Calculated properties

Within HSEsol, a sheet of As4P3I3 [Cm] (2 layers) (remark: doubtful: the step to a band edge, which was taken from another method's bands, may not hold here) is found to have an ionization energy of 5.67 eV. Within rev-vdW-DF2, a nanosheet of alpha-germanium(II) sulfide (3 layers thick) is found to have an ionization energy of 5.11 eV. In the lab, GeS (orthorhombic layered, Pnma) shows an ionisation energy of 5.74 eV (XPS). Within DFT (PBEsol), the (11-20) surface of CsLuS2 [R-3m, rhombohedral] (4.0-Å-thick slab) is found to have an ionization energy of 5.08 eV. Within HSE06+D4, the (11-20) surface of 15R-zinc(II) sulfide (5.7-Å-thick slab) is found to have an ionization energy of 6.80 eV. Experiment gives ZnS (phase not stated) an ionisation energy of 7.5 eV (photothreshold). Within DFT-LDA, the (10-10) surface of WZ indium(III) phosphide (3.6-Å-thick slab) is found to have an ionization energy of 5.45 eV. In experiments on InP (F-43m), the ionisation energy is 5.7 eV (sum of gap and electron affinity). The (010) surface of In3NPAs [Cm, monoclinic] (8.1-Å-thick slab) was studied in r2SCAN meta-GGA, where its ionization energy equals 5.32 eV. The (11-20) surface of ordered Hg0.8Zn0.2Se [R3m, rhombohedral] (6.4-Å-thick slab) was studied in r²SCAN+D3(BJ), where its ionization energy equals 5.56 eV. The (110) surface of Mg3ZnO4 [P4/mmm] (10.6 Å film) was studied in PBE+D3(BJ), where its ionization energy equals 4.81 eV. Within r2SCAN meta-GGA, the (11-20) surface of ScAlO3 (scandium orthoaluminate) [R-3, rhombohedral] (7.5-Å-thick slab) is found to have an ionization energy of 6.54 eV. A neutral Bi-on-Sb antisite in a sheet of SnBiSbTe4 (28-atom supercell) was studied in DFT (PBE), where its ionization energy equals 5.05 eV. Within vdW-DF-C09, a sheet of Sb4S3Te3 [Cm] (1 layer) (remark: doubtful) is found to have an ionization energy of 5.04 eV. A slab cut parallel to the (001) plane of SrH2 (strontium dihydride) (with a thickness of about 14 Å) was studied in PBE+D3(BJ), where its ionization energy equals 4.20 eV.